Calculated properties

rev-vdW-DF2 predicts that AuS2Br in C2221 (remark: doubtful) has a hole mass (harmonic mean over directions) of 1.689 m_e.
PBEsol predicts that Zr₄Sr₄O₁₁ in Amm2 has an onset of strong absorption (10 per μm) of 2.994 eV, a reflectance at 589 nm of 15.06 %, a refractive index at 589 nm of 2.241, an extinction coefficient at 589 nm of 0.222, a refractive index at 193 nm of 2.172 and an extinction coefficient at 193 nm of 1.311.
r2SCAN gives MnMg₃O₄ in Cmmm a shear modulus (Hill average) of 110.1 GPa, a Young's modulus (Hill average) of 270.4 GPa, a largest spin moment on one atom of 4.342 μB, a Poisson's ratio (Hill average) of 0.228, a longitudinal speed of sound in a polycrystal of 8.727 km/s and a transverse speed of sound in a polycrystal of 5.181 km/s.
vdW-DF-cx gives Ni3AuSn2 in P6/mmm (P6/mmm order with 33% unlike pairs) (remark: doubtful) a density of states within about 0.4 eV of the Fermi level of 0.571 states/eV per atom.
PET-OMat-S (machine-learned potential) gives Co₂NiTa in P4/mmm an elastic constant C44 of 151.7 GPa, a Poisson's ratio (Hill average) of 0.278, a longitudinal speed of sound in a polycrystal of 5.534 km/s, a transverse speed of sound in a polycrystal of 3.070 km/s and an elastic Debye temperature of 443.3 K.
r2SCAN gives HfNbMoS6 in R3 (remark: not the ground state) a magnetic moment of 0.31 μB per atom.
r2SCAN gives rock-salt CeS a bulk modulus of 91 GPa. Experiment gives it a bulk modulus of 82 GPa.
PBEsol gives Al₂NiY in Cmcm a density of states within about 0.2 eV of the Fermi level of 0.471 states/eV per atom.
PBEsol gives TiSiC₂ in P4̄m2 a volume of 11.6 Å³ per atom.
PBEsol gives Co₂PdAsTe in P2₁/m a formation energy of -0.30 eV per atom.
r2SCAN predicts that Al₂Ga₃N₄P in R3m (-1.2% uniaxial strain along [0001]) has a mean transverse strain of 0.275 %.
Stillinger-Weber (force field) gives Hg₃CdTe₄ in I4̄2m (-2% biaxial strain in the (100) plane) a volume of 33.2 Å³ per atom.